First-principles data

tetragonal O4TiZr (P-421m), under uniaxial strain of +1% in the [001] direction by evGW0@r²SCAN → theoretical bandgap 4.31 eV; vs expt.: unstrained O4TiZr (alloy, Pbcn): band gap = 3.65 eV (diffuse reflectance at room temperature)
tetragonal Ni8W (I4/mmm), under uniaxial strain of +2.4% in the [100] direction by HSE06 → theoretical bandgap 0.00 eV
tetragonal CdPb4S5 (I4) by HSE06 → atomic volume 25.5 A^3/atom
tetragonal Ba4Sn (I4/m) by r2SCAN → atomic volume 54.8 A^3/atom
C4H4GaI3N2 (P-1), +1.6% biaxial strain in the (001) plane, other dimensions held by rVV10 → average electron effective mass 5.07 m₀
trigonal Al2LuO6Y (P-3m1), under uniaxial strain of +2% in the [1-100] direction by HSE06 → theoretical bandgap 5.24 eV
rhombohedral F6SrZr (R-3) by PBEsol → atomic volume 21.5 A^3/atom
tetragonal LaOSe2Te (P4/nmm) by MACE-MPA-0 (machine-learned potential) → Voigt–Reuss–Hill shear modulus 24.96 GPa, E_VRH 66.09 GPa, C11 114.5 GPa, C12 67.71 GPa, C13 38.82 GPa, C33 72.54 GPa
monoclinic Hf2O7PbZr (P21/m) by r2SCAN → hole effective mass mh* harmonically averaged over directions 2.183 m₀
monoclinic GeIn2MgO8Tl2 (Cm) by PBEsol (remark: doubtful) → hole effective mass mh* harmonically averaged over directions 1.012 m₀
Ga4Sb3PS4 (Cm) by PBEsol → atomic volume 23.5 A^3/atom
tetragonal Al3Mn5 (I4/mcm) by PBEsol (remark: without LO-TO splitting) → highest Γ-point phonon frequency 418 1/cm
tetragonal Al2BaO6Sn (P4/mmm), pressurized to 12 GPa by HSE06 → theoretical minimum direct band gap 1.147 eV
PtPd2Zn6 (C2/m) by HSE12 → theoretical bandgap 0.00 eV
tetragonal AgSe8Y5 (I-4) by PET-MAD-S 1.6 (machine-learned potential) → formation enthalpy -1.94 eV/atom
tetragonal Co2RuV (P4/mmm) by HSE06 (remark: doubtful: it includes the strain energy of another functional's geometry) → formation enthalpy 0.20 eV/atom